Compound & Symmetry & System & Method & Remark & Result & measured \\
\hline
MoNbN$_2$ & No. 166 & at 3 gigapascals & r2SCAN & - & density of states within about 0.2 eV of the Fermi level 0.661 states/eV per atom; mean Fermi velocity 5.342 10⁵ m/s & - \\
Mn$_4$Pd$_3$Co$_2$ & No. 12 & - & PET-OMat-S (machine-learned potential) & - & shear modulus (Hill average) 50.40 GPa; Young's modulus (Hill average) 124.0 GPa; Poisson's ratio (Hill average) 0.231; longitudinal speed of sound in a polycrystal 4.031 km/s; transverse speed of sound in a polycrystal 2.386 km/s; elastic Debye temperature 328.9 K & - \\
FeCo9Pt2 & P3m1 & - & HSE06 & doubtful: the cells may be in different spin or electronic states, so their differences needn't come from the stated change & net magnetic moment 1.76 μB per atom & - \\
C$_4$H$_{10}$Se & No. 1 & biaxial ε$_∥$ = +1.5%, (010) plane & TASK & doubtful & mean electron effective mass 1.54 electron masses & - \\
SiH$_8$ & No. 119 & at 2 gigapascals & r²SCAN+D3(BJ) & without LO-TO splitting & highest zone-center phonon frequency 4379 cm⁻¹ & - \\
Ag$_2$SrSiO$_3$Se & No. 1 & - & LDA & - & mean electron effective mass 0.22 electron masses & - \\
NiPt & No. 166 & - & BEEF-vdW & - & volume 13.8 Å³ per atom & - \\
VWIn & P3m1 & on the lattice of VWAl & MS-PBEl & - & calculated band gap 0.00 eV & - \\
Al$_3$Ga$_2$PdHg$_3$ & No. 189 & at the lattice parameters of Mg$_3$PdGa$_2$Al$_3$ & HSE06 & - & density of states within about 0.2 eV of the Fermi level 0.315 states/eV per atom; elastic constant C11 106.8 GPa; elastic constant C12 110.7 GPa; elastic constant C13 92.71 GPa; elastic constant C33 101.2 GPa; elastic constant C44 -8.86 GPa & - \\
GaCu$_2$Mg & No. 119 & - & PBEsol & - & formation energy -0.09 eV per atom & - \\
Ga$_5$CoZr & No. 123 & at the lattice parameters of LuCoGa$_5$ & LDA & - & density of states within about 0.2 eV of the Fermi level 0.405 states/eV per atom & - \\
ZnPtO3 & Cmmm & - & r2SCAN & - & onset of strong absorption (10 per μm) 2.489 eV; reflectance at 589 nm 25.95 %; refractive index at 589 nm 3.059; extinction coefficient at 589 nm 0.217; refractive index at 193 nm 1.906; extinction coefficient at 193 nm 1.565 & - \\
SnZnCu$_2$Se$_2$Te$_2$ & No. 5 & +2.25% strain applied along the [001] axis & r2SCAN & - & longest distance from Se to its first shell of neighbours 2.617 Å; mean transverse strain -0.821 % & - \\
GaY$_3$Se$_4$S$_2$ & No. 1 & biaxial ε$_∥$ = +3.6%, (001) plane & PET-OMat-S (machine-learned potential) & - & volume 26.3 Å³ per atom & - \\
Rh$_3$Nb & No. 194 & - & rVV10 & - & volume 15.2 Å³ per atom & Rh3Nb (Pm-3m): volume = 14.34 Å³/atom (diffraction) \\
Zn$_3$AuCd$_2$ & No. 166 & - & PET-OMat-S (machine-learned potential) & without LO-TO splitting & highest zone-center phonon frequency 248 cm⁻¹ & - \\